Computed values

1. MnZn₂Te₃ (Imm2): LDA (remark: not the ground state; doubtful: it includes the strain energy of another functional's geometry) ΔE_f -0.1 eV/atom
2. Bi₇As₃ (Cm), -2% (010) biaxial strain: PBE E_strained − E_unstrained 5.457 meV atom⁻¹, average in-plane stress (tensile positive) -1.151 GPa
3. GaAl₂N₃ (Immm): HSE06@PBE calculated minimum direct band gap 3.924 eV [experimental value: GaAl2N3 (alloy, P63mc): band gap 4.87 eV (film, optical transmittance and reflectance)]
4. tungsten diselenide (WSe₂), sheet, in-plane strain: -1%, biaxial: PBE calculated bandgap energy 1.6 eV
5. Ru₂AsS (Pmm2), under 15 GPa: LDA volume 14 Å³/atom
6. Na2IrO3 (C2/m), +2.4% uniaxial strain along [010]: PBEsol electronic density of states near the Fermi level (within about 0.4 eV) 0.479 states/eV per atom, spin polarization near the Fermi level -36.97 %, maximum spin magnetic moment on a single atom 0.432 μB, E_strained − E_unstrained 2.678 meV atom⁻¹, uniaxial stress σ (positive in tension) 3.335 GPa [experimental value: unstrained Na2IrO3 (C2/m): ordered moment 0.22 μB (single crystal, for Ir, single-crystal neutron diffraction)]
7. W₄S₃Se₅ (Pm): r2SCANh calculated bandgap energy 1.4 eV
8. corundum-type gallium oxide, uniaxially strained by -2% along [0001]: PBEsol harmonic average of the effective mass of holes over crystal directions 1.469 m₀, E_strained − E_unstrained 3.591 meV atom⁻¹, uniaxial stress σ (positive in tension) -5.625 GPa
9. NaCu3O2 (R-3m), at 2.5 GPa: BLYP calculated minimum direct band gap 1.481 eV
10. CaZrCd₄Sb₄ (P2/m): RPBE ΔE_f -0.2 eV/atom
11. AlB₄P₅ (Cm): PBE ΔE_f -0.3 eV/atom
12. B2NP (Cmm2): r2SCAN+D3(BJ) volume 13 Å³/atom
13. MgZnSnGeO₆ (R3), under 4 GPa: PBEsol calculated bandgap energy 2.4 eV
14. MnNiV₂O₆ (P-1): r2SCAN magnetic moment 0.3 Bohr magnetons per atom
15. LiHgB₂C₂ (P-3m1), under 4 GPa: r2SCAN+D3(BJ)-ATM electronic density of states near the Fermi level (within about 0.2 eV) 0.220 states/eV per atom
16. InGaN₂ (P3m1), uniaxial strain ∥ [1-100]: -4.5%, transverse dimensions constant: PBE nearest-neighbor distance averaged over all atoms 1.986 angstrom, distance from nitrogen to the closest atom in its first coordination shell 1.925 angstrom, longest N–neighbour distance in the first coordination sphere 2.171 angstrom